1. wulfenite (PbMoO4) in I41/a: SCAN E<sub>f</sub> -1.94 eV/atom; vs observed: formation enthalpy = -1051.9 kJ/mol (wulfenite, 298.15 K)
2. Ba2CuO6Te in No. 12: r2SCAN+rVV10 E<sub>f</sub> -2.08 eV/atom
3. Co<sub>2</sub>SiO<sub>4</sub> (cobalt orthosilicate) in No. 62: DFT-PBEsol E<sub>f</sub> -1.53 eV/atom; vs observed: formation enthalpy = -1411 kJ/mol (orthorhombic)
4. GdN in Fm-3m: r2SCANh E<sub>f</sub> -1.76 eV/atom; vs observed: formation enthalpy = -331 kJ/mol (rock salt)
5. cubic rubidium sulfide: PET-MAD (a learned potential that was trained on r2SCAN), at its own relaxed structure and not DFT's E<sub>f</sub> -1.22 eV/atom; vs observed: formation enthalpy = -83.2 kcal/mol (298 K)
6. mullite-type BiMn<sub>2</sub>O<sub>5</sub>: r2SCAN+rVV10, corrected for spin-orbit coupling E<sub>f</sub> -1.87 eV/atom
7. delafossite LaCuO<sub>2</sub> in No. 166: DFT-PBE E<sub>f</sub> -2.31 eV/atom
8. BiTeI in P3m1: DFT-HSE06 E<sub>f</sub> -0.41 eV/atom; vs observed: formation enthalpy = -0.2853 eV/atom (298 K, EMF data of Aliev and Babanly 2008)
9. zirconium tin carbide MAX phase in No. 194: LAK E<sub>f</sub> -0.75 eV/atom
10. orthorhombic perovskite SZO in No. 62: DFT-PBEsol E<sub>f</sub> -3.38 eV/atom; vs observed: formation enthalpy = -1767.3 kJ/mol, or -3.6634 eV/atom (298 K)
11. L12 ThRh<sub>3</sub>: vdW-DF2 E<sub>f</sub> -0.77 eV/atom; vs observed: formation enthalpy = -241 kJ/mol (high-temperature direct synthesis calorimetry)
12. NaH<sub>3</sub>Se<sub>2</sub>O<sub>6</sub> (sodium trihydrogen selenite) in No. 14: RPBE (remark: it relaxed far from the starting structure) E<sub>f</sub> -0.92 eV/atom; vs observed: formation enthalpy = -1316.6 kJ/mol (single crystal, 298.15 K, solution/reaction calorimetry)
13. Na<sub>2</sub>ZnGe<sub>2</sub>S<sub>6</sub> in No. 9: r2SCAN0 E<sub>f</sub> -0.90 eV/atom
14. B2 cesium iodide: r2SCAN+D3 E<sub>f</sub> -1.80 eV/atom; vs observed: formation enthalpy = -351 kJ/mol, or -1.819 eV/atom (298 K, thermochemical tables)
15. CuP<sub>2</sub> (copper diphosphide) in No. 14: BEEF-vdW E<sub>f</sub> -0.11 eV/atom; vs observed: formation enthalpy = -29 kcal/mol (298 K)
16. EuPO4 in P21/c: r2SCAN+rVV10 E<sub>f</sub> -3.04 eV/atom; vs observed: formation enthalpy = -1870 kJ/mol (powder, 298 K, oxide melt solution calorimetry)